r²SCAN predicts that CaMg$_{5}$Ta$_{2}$O$_{2}$N$_{6}$ (space group Imm2) has a hydrostatic piezoelectric coefficient of 10.4 pC/N, a largest piezoelectric shear coefficient of 162.4 pC/N and a largest coupling of a shear thickness vibration of 61.6 %.
r²SCAN predicts that Mg$_{2}$CdV$_{2}$O$_{8}$ (space group P2$_{1}$/c) has a shear modulus of 28 GPa and a Young's modulus of 76 GPa.
r²SCAN predicts that Fe2Pd (space group P4/nmm) has an energy of formation of -0.1 eV/atom.
r²SCAN gives FeCo$_{2}$ (space group P-3m1) a volume of 11 Å³/atom.
r²SCAN+U predicts that Sr$_{2}$MnTiO$_{6}$ (space group Fm-3m) has a volume of 11 Å³/atom.
r²SCAN gives LiMnRu$_{8}$ (space group P-6m2) a net moment of 0.0 μB/atom.
r²SCAN gives CaPr$_{2}$Y$_{2}$Zn$_{3}$ (space group P4/mmm) a shear modulus of 23 GPa and a Young's modulus of 58 GPa.
r²SCAN+rVV10 predicts that Sr$_{2}$AgSb (space group Fm-3m) has a shear modulus of 25 GPa and a Young's modulus of 62 GPa.
HSE gives Gd$_{2}$Y$_{2}$HO$_{4}$TeF (space group I-4m2) a computed band gap of 2.0 eV.
rev-vdW-DF2 gives Zr$_{7}$Se$_{12}$ (space group P-31m) a net moment of 0.0 μB/atom.
a photodiode's simulation (drift-diffusion from r²SCAN and HSE06, with an input set by hand) predicts that ZnBeO2 (space group P41212) (wavelength: 193, thickness: 1200, diameter: 40, bias: 3, gap: HSE06, bands: semilocal, electron mobility: 186) (remark: with an input set by hand) has a photodiode bandwidth of 20.42 GHz, a quantum efficiency at 193 nm of 100 %, a bandwidth-efficiency product of 20.42 GHz and a saturation current density of 2083.1 A/cm².
r²SCAN gives Li$_{6}$TaSe$_{4}$Br$_{3}$ (space group R3) a volume of 25 Å³/atom.
r²SCAN gives Be$_{2}$Al$_{3}$BS$_{8}$ (space group C2) a computed band gap of 2.9 eV.
r²SCAN gives In$_{2}$Ga$_{3}$O$_{6}$N (space group Imm2) a net moment of 0.0 μB/atom.
r²SCAN predicts that Rb$_{10}$Cu$_{2}$Cd$_{3}$Sn$_{3}$Sb$_{2}$ (space group Cmcm) has an energy of formation of -0.3 eV/atom.
r²SCAN gives BaSr$_{3}$OTe$_{3}$ (space group P4/nmm) a density of 4.69 g/cm³, an energy above competing phases of 124 meV/atom and a cohesive energy of 4.31 eV/atom.
r²SCAN predicts that InS (space group Pnnm) has a volume of 27 Å³/atom. Measurements on it find a volume of 23.29 Å³/atom (diffraction).
r²SCAN gives the GdMnNi$_{2}$Cu$_{2}$ (001) surface (space group Cmmm) a surface energy of 1.8 J/m2.
r²SCAN+rVV10, from the Fermi surface predicts that MgHf$_{3}$S$_{6}$ (space group R-3) has a mean plasma frequency of 3.71 eV.
r²SCAN+rVV10 gives the NaCl-type gallium monotelluride (110) surface a work function of 4.7 eV.
r²SCAN predicts that the Hf$_{2}$IrAl$_{3}$ (21-31) surface (space group R-3m) has a surface energy of 2.1 J/m2.
r²SCAN+rVV10 gives the AgTe$_{4}$ (01-18) surface (space group R-3m) a surface energy of 0.4 J/m2.
the Boltzmann equation for a metal (on r²SCAN's electron-phonon coupling, with PBEsol's spin-orbit correction) gives BaSrAu$_{3}$ (space group Cmcm) a mean free path of electrons at 300 K in r2SCAN, with any correction for spin-orbit coupling of 9.0 nm, a phonon-limited resistivity at 300 K in r2SCAN, with any correction for spin-orbit coupling of 33.40 μΩ cm, a resistivity at 300 K of a square wire 8 nm wide in r2SCAN, with any correction for spin-orbit coupling of 38.0 μΩ cm, a Drude lifetime of the electrons at 300 K in r2SCAN, with any correction for spin-orbit coupling of 12.8 fs, a ratio of the highest to the lowest resistivity by direction in r2SCAN, with any correction for spin-orbit coupling of 1.72 and a phonon-limited resistivity at 300 K along the best direction in r2SCAN, with any correction for spin-orbit coupling of 25.63 μΩ cm.
r²SCAN+rVV10 predicts that Bi$_{4}$CuSnIr$_{7}$Se$_{11}$ (space group R3) has a net moment of 0.0 μB/atom.
r²SCAN+rVV10 gives the ordered Cs$_{2}$TeSe$_{1.5}$S$_{0.5}$ (011) surface (space group P1) a surface energy of 0.3 J/m2.
r²SCAN predicts that the Tl$_{2}$SnI$_{6}$ (110) surface (space group Fm-3m) (remark: perhaps lowered by a distortion) has a surface energy of 0.0 J/m2.
r²SCAN+U gives Cu$_{2}$GeO$_{3}$ (space group Cmc2$_{1}$) a net moment of 0.0 μB/atom.
r²SCAN gives Mg2AlB6 (space group P6/mmm) a depth of absorption at 30.4 nm by TDDFT of 99.7 nm, a depth of absorption at 58.4 nm by TDDFT of 14.1 nm, a reflectance at 30.4 nm by TDDFT of 0.42 % and a reflectance at 58.4 nm by TDDFT of 20.4 %.
derived from AMSET without the carriers' screening of phonons (r²SCAN's bands fitted to HSE06's, with spin-orbit coupling), and from the phonons' Boltzmann equation (r²SCAN+rVV10) predicts that Ba$_{3}$CaCe$_{3}$ThAs$_{8}$ (space group R-3m) (temperature: 600, bands: hse06, carriers: holes, doping: 19) has a peak figure of merit with holes at 600 K for the lattice scaled from 300 K of 0.44.
r²SCAN+rVV10 gives La$_{2}$Te$_{5}$ (space group Cmcm) an energy of formation of -1.4 eV/atom.
r²SCAN gives B$_{2}$O$_{3}$ (boric oxide) (space group P3$_{1}$21) an energy of formation of -2.5 eV/atom. Experimentally, B2O3 (hexagonal, P3121) has a formation enthalpy of -1273.5 kJ/mol (298 K).
derived from AMSET without the carriers' screening of phonons (r²SCAN's bands fitted to HSE06's, with spin-orbit coupling), and from the phonons' Boltzmann equation (r²SCAN+rVV10) gives Mg4CdSb10 (space group I41) (temperature: 300) a peak figure of merit with holes at 600 K for the lattice scaled from 300 K of 1.23.